DFT results

Within r2SCAN, La6CoIn2C (space group R-3) is found to have an atomic volume of 29.7 Å^3/atom.

Within r2SCAN, CsNd(SeO3)2 (space group C2/c) is found to have an atomic volume of 18.0 Å^3/atom.

Within r2SCAN+rVV10, AgPbBr4 (space group P21/c) is found to have an atomic volume of 31.3 Å^3/atom.

Rb2NpF8 (space group I4/mmm) was studied in r2SCAN+U, where its atomic volume equals 22.0 Å^3/atom.

AlH5 (space group P2/m) was studied in r2SCAN+rVV10, where its atomic volume equals 9.3 Å^3/atom.

Nb3PdAg (space group I4mm) was studied in r2SCAN, where its atomic volume equals 17.2 Å^3/atom.

Pb2CeF8 (space group C2/m) was studied in r2SCAN+rVV10, where its atomic volume equals 14.2 Å^3/atom.

Rb2InNpCl6 (space group P21/c) was studied in r2SCAN+U, where its atomic volume equals 34.6 Å^3/atom.

Experimentally, Cs2B6H6 (Fm-3m) has a volume of 15.62 Å³/atom (diffraction). Within r2SCAN, Cs2B6H6 (space group Fm-3m) is found to have an atomic volume of 15.7 Å^3/atom.

K4Cu3(HAsO4)2(AsO4)2 (space group P21/c) was studied in r2SCAN+U, where its atomic volume equals 13.9 Å^3/atom.

Within r2SCAN, Sr3InGe3 (space group C2/m) is found to have an atomic volume of 28.2 Å^3/atom.

MnSnSb (space group Fmmm) was studied in r2SCAN, where its atomic volume equals 21.6 Å^3/atom.